crystal, space group, case, method, remark, computed minimum direct energy gap [eV], measured
Cd₃S₂Se, P3̄m1, -, r²SCAN, -, 0.954, -
Ga5P2As3, R3m, -4.5% biaxial strain in the (0001) plane, r2SCAN+rVV10, -, 1.297, "unstrained GaAs0.6P0.4 (alloy, F-43m): band gap = 1.91 eV (300 K)"
AgLaO₆PbTe, F4̄3m, -, HSE06@PBE, -, 2.655, -
BaMgO₇Te₂, Ama2, uniaxially strained by +1.5% along [100], LDA, -, 2.070, -
Ca₃O₈PSb, R3m, -, HSE06@PBE, -, 4.921, -
AlB₇N₈, P6̄m2, -, r2SCAN+rVV10, -, 3.313, -
zinc-blende AsGa, F4̄3m, -, LAK, -, 1.015, band gap = 1.43 eV (zincblende)
Ca2FeMoO6, P21/c, -, SCAN, doubtful, 0.850, -
AlB₃N₃P, Cm, +3% biaxial strain parallel to (001), HSE06@PBE, -, 2.581, -
HfO₈Zr₃, P4̄m2, uniaxially strained by +1.6% along [110], HSE06@PBE, -, 6.101, -
cubic La₂O₃, Ia3̄, -, LDA, -, 3.566, "La2O3 (C-form, Ia-3): optical gap = 5.6 eV (film, onset of strong absorption, UV absorption edge)"
ScAlO3, R32, -, TPSS, -, 4.755, -
S₄TiZr, P3̄m1, "+2.4% biaxial strain in (0001), no Poisson relaxation", HSE06, "doubtful: the step to a band edge, which was taken from another method's bands, may not hold here", 0.997, -
Al₂InN₃, Immm, -, GW (G₀W₀@PBE), -, 3.659, -
AlB₃N₄, Imm2, external pressure of 1 GPa, PBE+D3, -, 3.142, -
CdLi₂P₂Zn, R3m, -, HSE06@PBE, -, 1.830, -
InNO4, P3221, -1% uniaxial strain along [11-20], HSE06@PBE, -, 3.767, -
HfZrN2O, Cm, +4.5% biaxial strain in the (010) plane, HSE06@PBE, -, 3.163, -
4H-CSi, P6₃mc, uniaxially strained by -2% along [0001], HSE06, -, 4.459, "unstrained CSi (cubic, F-43m): smallest direct gap = 6.0 eV (300 K)"
La₂NbO₇Y, Ama2, -, r²SCAN, -, 3.494, -
alpha-Si3N4, P31c, -, GLLB-SC, -, 7.423, "optical gap = 5.6 eV (powder, diffuse reflectance edge)"
Ag₃NbS₄, P4̄3m, -, GW (G₀W₀@PBE), -, 3.224, -
Mg₅S₄Se, I4/mmm, -, HSE06, -, 3.743, -
BN, P6̄m2, -, HSE03, -, 5.570, "BN (hexagonal layered, P63/mmc): smallest direct gap = 6.36 eV (film, 300 K, photocurrent excitation spectroscopy)"